DFT results

1. Bi₂B₄O₆Se₃ (space group P3̄, trigonal): a Pourbaix diagram (r2SCAN, with tabulated energies of ions and oxides) maximum fraction of atoms other than O and H dissolved or released as gas at pH 1 between −0.7 and 0.7 V 100 %, PBR based on oxygen-containing solid products at the largest decomposition driving force (pH 1, −0.7 to 0.7 V) 0.0, max. ΔG_pbx (pH 1, −0.7 to 0.7 V) 0.89 eV atom⁻¹